## C5H11NO5S [P-1]
r2SCAN + spin-orbit coupling results
r2SCAN gap with the coupling: 5.75 eV

## ZnRbSbBr6 [P312]
r2SCAN + spin-orbit coupling results
r2SCAN gap with the coupling: 2.92 eV

## AlScAg2Se4 [Pmn21]
r2SCAN + spin-orbit coupling results
r2SCAN gap with the coupling: 2.00 eV

## LaBi2O4F [P4/mmm]
r2SCAN + spin-orbit coupling results
r2SCAN gap with the coupling: 1.38 eV

## Ra2PCl [R-3m]
r2SCAN + spin-orbit coupling results
r2SCAN gap with the coupling: 1.31 eV

## Rb2BaHg2S4 [C2/m]
r2SCAN + spin-orbit coupling results
r2SCAN gap with the coupling: 1.47 eV

## AgPN2 [I-42d]
r2SCAN + spin-orbit coupling results
r2SCAN gap with the coupling: 2.29 eV

## Sn2BaIF5 [Pmma]
r2SCAN + spin-orbit coupling results
r2SCAN gap with the coupling: 2.77 eV

## PbP6N12H4 [Fmm2]
r2SCAN + spin-orbit coupling results
r2SCAN gap with the coupling: 3.52 eV

## PdK2Po2 [Immm]
r2SCAN + spin-orbit coupling results
r2SCAN gap with the coupling: 0.00 eV

## Ta4Cu3AgO12 [Im-3]
r2SCAN + spin-orbit coupling results
r2SCAN gap with the coupling: 0.15 eV

## CdRhCsH6 [P312]
r2SCAN + spin-orbit coupling results
r2SCAN gap with the coupling: 2.69 eV

## Li2Be2O3 [C2/c]
r2SCAN + spin-orbit coupling results
r2SCAN gap with the coupling: 7.46 eV

## silicon(IV) oxide [P6522]
r2SCAN + spin-orbit coupling results
r2SCAN gap with the coupling: 6.37 eV
observed: SiO2 (phase not stated): band gap 8.6 eV (bulk)

## Sr2CdB2O6 [C2/m]
r2SCAN + spin-orbit coupling results
r2SCAN gap with the coupling: 3.89 eV

## ordered TlBr0.5Cl0.5 [Fm-3m]
r2SCAN + spin-orbit coupling results
r2SCAN gap with the coupling: 1.57 eV

## Re2O13S2 [Pba2]
r2SCAN + spin-orbit coupling results
r2SCAN gap with the coupling: 2.71 eV

## C10H8O5 [P-1]
r2SCAN + spin-orbit coupling results
r2SCAN gap with the coupling: 3.20 eV

## C14H14N6O [Cc]
r2SCAN + spin-orbit coupling results
r2SCAN gap with the coupling: 4.87 eV

## Hg2Fr3Cl7 [I4/mmm]
r2SCAN + spin-orbit coupling results
r2SCAN gap with the coupling: 0.85 eV

## Zn3PCl3 [Pm]
r2SCAN + spin-orbit coupling results
r2SCAN gap with the coupling: 2.13 eV

## SnAg2TeO6 [C2/m]
r2SCAN + spin-orbit coupling results
r2SCAN gap with the coupling: 0.05 eV

## U2CaO7 [R-3m]
r2SCAN + spin-orbit coupling results
r2SCAN gap with the coupling: 1.95 eV

## In5CuSe8 [P-42m]
r2SCAN + spin-orbit coupling results
r2SCAN gap with the coupling: 0.48 eV
observed: In5CuSe8 (P-42m): band gap 1.32 eV (film)